| Crystal | Symmetry | Case | Method | Remark | Result | experiment |
|---|---|---|---|---|---|---|
| InSnPBr | R3m, rhombohedral | - | r²SCAN+rVV10 | - | DOS within ~0.2 eV of EF 0.436 states/eV per atom; mean magnitude of the group velocity on the Fermi surface 5.098 10⁵ m/s | - |
| TiW₂NbCo₈ | R3m, rhombohedral | - | PBE+rVV10L | - | DOS within ~0.4 eV of EF 1.482 states/eV per atom; spin polarisation near the Fermi level -11.75 %; highest spin magnetic moment among all atomic sites 0.466 Bohr magnetons | - |
| CaAl₂Si₂ | P3̄m1, trigonal | (0001)-plane biaxial strain: +2% | SevenNet-0 (machine-learned potential) | - | volume per atom 21.7 A^3/atom | unstrained CaAl2Si2 (P-3m1): volume 21.11 Å³/atom (diffraction) |
| WMoSe₂Te₂ | P3m1, trigonal | - | GW (G0W0@PBE) | - | calculated lowest direct band-gap energy E_dir 1.531 eV | - |
| hexagonal Ni₂In | - | at p = 6 GPa | LDA | - | volume per atom 12.7 A^3/atom | Ni2In (P63/mmc) at ambient pressure: volume 13.56 Å³/atom (diffraction) |
| cubic zinc sulfide | - | (111)-plane biaxial strain: -0.5% | Stillinger-Weber (force field) | - | volume per atom 19.7 A^3/atom | unstrained ZnS (F-43m): volume 19.09 Å³/atom (diffraction) |
| SnSeTe | - | two-dimensional crystal | HSE | doubtful: this k-mesh is coarse for a metal | vacuum work function 5.27 eV | - |
| TiMoSe4 | P-6m2 | -0.75% uniaxial strain along [0001] | optB86b-vdW | - | calculated E_gap 0.00 eV | - |
| orthorhombic lanthanum scandate | Pnma, orthorhombic | - | GGA-PBE | - | volume per atom 13.6 A^3/atom | volume 13.31 Å³/atom (diffraction) |
| SnZnTe₂ | R3̄m, rhombohedral | at p = 3 GPa | RPBE | - | volume per atom 27.4 A^3/atom | - |
| LiAu₂ | P3̄m1, trigonal | (0001)-plane biaxial strain: +2.4% | GGA-PBEsol | without LO-TO splitting | maximum zone-center phonon frequency (no LO-TO splitting) 402 cm⁻¹ | - |
| 2H-tungsten ditelluride | - | - | optB88-vdW | - | volume per atom 27.3 A^3/atom | - |
| Cd₄SnSiO₈ | F4̄3m, cubic | - | SevenNet-0+D3(BJ) (machine-learned potential) | - | shear modulus (VRH average) 37.10 GPa; VRH Young's modulus 102.0 GPa; elastic stiffness constant C11 188.3 GPa; elastic stiffness constant C12 110.0 GPa; elastic stiffness constant C44 35.82 GPa; Poisson's ratio (Hill) 0.375 | - |
| rock-salt MnTe | Fm-3m | - | LDA | not the ground state; without LO-TO splitting | maximum zone-center phonon frequency (no LO-TO splitting) 177 cm⁻¹ | MnTe (F-43m): highest zone-centre phonon 190 cm⁻¹ (film, 17 K, Raman scattering) |
| Co₄NiGe | P6̄m2, hexagonal | at p = 7.5 GPa | r²SCAN | - | relative change in volume ΔV/V0 -3.543 % | - |
| CdHgO2 | P4/mmm | +2.25% uniaxial strain along [100] | GGA-PBEsol | - | DOS within ~0.2 eV of EF 0.165 states/eV per atom; mean magnitude of the group velocity on the Fermi surface 3.728 10⁵ m/s; E_strain 1.685 meV per atom; stress along the uniaxial loading direction (positive for tension) 1.858 GPa | - |
| Pd₂Ga | P6̄2m, hexagonal | - | LDA | - | formation energy -0.61 eV atom⁻¹ | Pd2Ga (Pnma): formation enthalpy -193 kJ/mol (give or take 0.021, by high-temperature direct synthesis calorimetry) |
| MgNb2O6 | P-421m | +2.25% uniaxial strain along [110] | MACE-MPA-0 (machine-learned potential) | - | volume per atom 12.3 A^3/atom | unstrained MgNb2O6 (Pbcn): volume 11.31 Å³/atom (diffraction) |
| yttrium metaborate (YB₃O₆) | Ibam, orthorhombic | (100)-plane biaxial strain: -2.4% | PET-OMat-S (machine-learned potential) | - | volume per atom 9.7 A^3/atom | - |
| LiLaPbP₂ | Pmmm, orthorhombic | - | PET-OMat-S (machine-learned potential) | - | softest optical mode frequency at q = 0 (negative if unstable) -39.71 cm⁻¹ | - |
| Sc₂ZnPb | P4/mmm, tetragonal | +4.5% strain along the [100] axis, no transverse cell relaxation | PET-OMat-S (machine-learned potential) | without LO-TO splitting | maximum zone-center phonon frequency (no LO-TO splitting) 200 cm⁻¹ | - |
| Ti₂TaVO₈ | Pmm2, orthorhombic | applied [100]–[001] shear of +4.5% | GGA-PBEsol | - | average distance from each atom to its closest neighbor 1.859 Å; minimum first-shell coordination distance d_min of Ti 1.812 Å; distance from titanium to the furthest atom in its first coordination sphere 1.988 Å | - |
| In₃Br₂I | P6̄m2, hexagonal | - | GGA-PBEsol | - | softest optical mode frequency at q = 0 (negative if unstable) 37.20 cm⁻¹ | - |
| TiWN₂ | P4/mmm, tetragonal | - | GGA-PBE | - | volume per atom 9.9 A^3/atom | - |
| MnMoN2 | P-6m2 | at 3 GPa | HSE | - | calculated E_gap 0.00 eV | - |
| Ti₆CN₅ | P3̄m1, trigonal | - | PET-MAD-S 1.6 (machine-learned potential) | - | elastic stiffness constant C44 188.3 GPa; Poisson's ratio (Hill) 0.238; longitudinal acoustic velocity (polycrystalline average) 9.383 km/s; S-wave velocity of the polycrystalline material 5.501 km/s; θD from elastic constants 852.4 K | - |
| Fe2CoNi | Pmm2 | +3.6% shear strain between [001] and [010] | GGA-PBEsol | - | average distance from each atom to its closest neighbor 2.447 Å; minimum first-shell coordination distance d_min of Ni 2.450 Å; distance from nickel to the furthest atom in its first coordination sphere 2.503 Å | - |
| Au₄Zn | R3̄m, rhombohedral | (0001)-plane biaxial strain: +2.4% | GGA-PBE | - | (0001) out-of-plane strain -3.358 % | - |
| ilmenite-type LiNbO3 | R-3 | - | r²SCAN | - | volume per atom 11.1 A^3/atom | volume 11.26 Å³/atom (diffraction) |
| Co₃Cr₄O₆F₆ | I4̄3m, cubic | - | PBE+U | - | magnetic moment 1.10 μB per atom | - |
| L12 ScPd₃ | Pm3̄m, cubic | - | GGA-PBEsol | - | bulk modulus B0 169 GPa | - |
| CdCoO₂ | Pmc2₁, orthorhombic | antiferromagnetic order between adjacent (100) planes | PBE+U | - | DOS within ~0.4 eV of EF 0.111 states/eV per atom; highest spin magnetic moment among all atomic sites 2.552 Bohr magnetons | - |